Calculated properties

Crystal; Space group; Case; Method; Result; experiment
2H-aluminum nitride; -; Pt_{Al} defect, 1 of 36 replaced; r2SCAN; "lattice constant a 3.115 Å; lattice constant c 5.005 Å; mean distance from the doped site to its 4 nearest neighbours 2.103 Å; change in volume per atom 1.053 %"; -
Ti3AlC; R-3m; Cl substituting for C, 1 in 7; r2SCAN; "lattice constant a 5.944 Å; lattice constant c 7.285 Å; mean distance from the doped site to its 6 nearest neighbours 2.245 Å; change in volume per atom 2.702 %"; -
AuSiAs; P1; Sn_{Si} defect (site 2 of 2), 1 of 12 replaced; r2SCAN; "lattice constant a 4.841 Å; lattice constant b 4.843 Å; lattice constant c 6.270 Å; mean distance from the doped site to its 4 nearest neighbours 2.595 Å; change in volume per atom 1.788 %"; -
Ag2RhCa8; C2/m; -; r2SCAN; "lattice constant a 18.61 Å; lattice constant b 5.315 Å; lattice constant c 7.161 Å; density 3.142 g/cm³; mean distance to the nearest neighbour 3.023 Å; β of the conventional cell 107.5 °"; -
hcp Ru; P63/mmc; Gd substituting for Ru, 1 in 36; PBEsol; "lattice constant a 2.707 Å; lattice constant c 4.282 Å; mean distance from the doped site to its 12 nearest neighbours 2.763 Å; change in volume per atom 2.006 %"; -
zinc-blende beryllium sulphide; F-43m; Br_{S} defect, doped with 3.7% bromine; r2SCAN; "lattice constant a 4.881 Å; mean distance from the doped site to its 4 nearest neighbours 2.360 Å; change in volume per atom 0.772 %"; -
HgZn3Te4; Pmn21; Bi substituting for Hg, 1 in 4; r2SCAN; "lattice constant a 8.841 Å; lattice constant b 7.689 Å; lattice constant c 7.244 Å; change in volume per atom 2.166 %"; -
copper metavanadate; P-1; -; PBEsol; "lattice constant a 3.587 Å; lattice constant b 4.967 Å; lattice constant c 6.729 Å; density 3.811 g/cm³; mean distance to the nearest neighbour 1.731 Å; shortest distance between two atoms 1.656 Å"; a = 9.168, b = 3.543, c = 6.478 Å (triclinic, crystal structure determination, on the paper's own axes)
CoNi; P-6m2; -; PBEsol; "lattice constant a 2.448 Å; lattice constant c 3.992 Å; density 9.427 g/cm³; mean distance to the nearest neighbour 2.446 Å; mean distance from Ni to its 12 nearest neighbours 2.447 Å"; -
Sn2Te; P21/m; -; rVV10; "lattice constant a 4.811 Å; lattice constant b 4.503 Å; lattice constant c 10.76 Å; density 5.333 g/cm³; mean distance to the nearest neighbour 2.873 Å; mean distance from Sn to its 4 nearest neighbours 2.890 Å"; -
Ag2SiS3; P2_1/c; Mn_{Ag} defect (3-fold site), 1 of 8 replaced; PBEsol; "lattice constant a 6.563 Å; lattice constant b 6.514 Å; lattice constant c 13.10 Å; mean distance from the doped site to its 3 nearest neighbours 2.321 Å; change in volume per atom -0.055 %"; -
BiCaSe2Br; C2/m; -; r2SCAN; "lattice constant a 13.94 Å; lattice constant b 4.177 Å; lattice constant c 10.56 Å; density 5.263 g/cm³; mean distance to the nearest neighbour 2.810 Å; β of the conventional cell 91.93 °"; -
Ru3Nb5; P4/mmm; -; r2SCAN; "lattice constant a 3.182 Å; lattice constant c 12.92 Å"; -
Ga2In6P3As5; P1; -; r2SCAN; "lattice constant a 4.178 Å; lattice constant b 7.248 Å; lattice constant c 14.53 Å"; -
ZnBe3S3Se; R3m; Te_{Se} defect, 1 of 4 replaced; r2SCAN; "lattice constant a 3.605 Å; lattice constant c 35.73 Å; mean distance from the doped site to its 4 nearest neighbours 2.448 Å; change in volume per atom 1.975 %"; -
Al2Ag3Sc; P6_3/mmc; Ta_{Sc} defect, 1 of 6 replaced; r2SCAN; "lattice constant a 4.495 Å; lattice constant c 11.93 Å; mean distance from the doped site to its 14 nearest neighbours 2.993 Å; change in volume per atom -0.901 %"; -
HgGeF6; R-3; S_{F} defect, 1 of 24 replaced; HSE06; "lattice constant a 5.429 Å; lattice constant c 14.35 Å; mean distance from the doped site to its nearest neighbour 2.349 Å; change in volume per atom 4.348 %"; -
Sc4AsTe3; I4/mmm; I_{Te} defect (site 1 of 2), 1 of 12 replaced; r2SCAN; "lattice constant a 5.773 Å; lattice constant c 11.78 Å; mean distance from the doped site to its 6 nearest neighbours 3.136 Å; change in volume per atom 0.591 %"; -
K2HfPoO6; Fm-3m; Zr substituting for Hf, 1 in 4; r2SCAN; "lattice constant a 8.216 Å; mean distance from the doped site to its 6 nearest neighbours 2.079 Å; change in volume per atom 0.280 %"; -
SnInY4C2; P-6m2; Ge_{In} defect, 1 of 4 replaced; r2SCAN; "lattice constant a 3.637 Å; lattice constant c 15.81 Å; mean distance from the doped site to its 12 nearest neighbours 3.513 Å; change in volume per atom -0.524 %"; -
SnGe2Si5; I-42m; Al_{Si} defect (next to 4 Si), 1 of 25 replaced; r2SCAN; "lattice constant a 5.649 Å; lattice constant c 11.29 Å; mean distance from the doped site to its 4 nearest neighbours 2.428 Å; change in volume per atom 0.745 %"; -
Fe5B2Si; I4/mcm; Ag_{Si} defect, 1 of 4 replaced; r2SCAN; "lattice constant a 5.588 Å; lattice constant c 10.38 Å; mean distance from the doped site to its 10 nearest neighbours 2.509 Å; change in volume per atom 2.852 %"; -
AlInAs2; P3m1; Mg_{Al} defect, 1 of 9 replaced; r2SCAN; "lattice constant a 4.151 Å; lattice constant c 6.884 Å; mean distance from the doped site to its 4 nearest neighbours 2.596 Å; change in volume per atom 0.544 %"; -
In2LaKCl6; R3; -; PBEsol; "lattice constant a 7.784 Å; lattice constant c 19.34 Å"; -